Calculated properties

| Crystal | Symmetry | System | Theory | Remark | Result |
|---|---|---|---|---|---|
| RbBa3Ca12Nb16O48 | Fm-3 | pH: 7 | a Pourbaix diagram (r2SCAN, with tabulated energies of ions and oxides) | - | driving force to decompose in water at pH 7 and 1.23 V 0.47 eV per atom; share of its atoms other than O and H that dissolve or leave as gas at pH 7 and 1.23 V 25 %; volume of the solids with oxygen that it turns into at pH 7 and 1.23 V, over its own 0.9 |
| NaFeS2 | Pna21 | temperature: 300 | Boltzmann equation in the hybrid HSE06 | - | mean width of the phonons, as a share of their frequency, at 300 K by the Boltzmann equation in HSE06 5.00 %; share of the lattice thermal conductivity that is tunnelling between modes at 300 K by the Boltzmann equation in HSE06 17.00 % |
| Sc3Al17N17 | P3m1 | - | r2SCAN meta-GGA | - | volume 11.4 Å³/atom |
| CaAs₂O₆ | P6₃/mcm | - | r2SCAN meta-GGA | - | formation energy -1.93 eV/atom |
| PrTbTe₂ | R3̄m | - | r2SCAN+rVV10 | - | density 7.52 g/cm³; energy above competing phases 20 meV/atom; states at Fermi level 0.53 per eV per atom |
| Zr2(BO4)(PO4) | I-4m2 | - | r2SCAN meta-GGA | - | magnetic moment 0.00 μB/atom |
| Cs₄Pd | Cmcm | - | r2SCAN+rVV10 | the magnetic order is undecided | largest atomic moment 0.02 μB; magnetisation 0.01 T; size of the spin polarisation at Fermi level 0.00 % |
| Nb₂Si₃As | P4mm | - | r2SCAN meta-GGA | - | magnetic moment 0.00 μB/atom |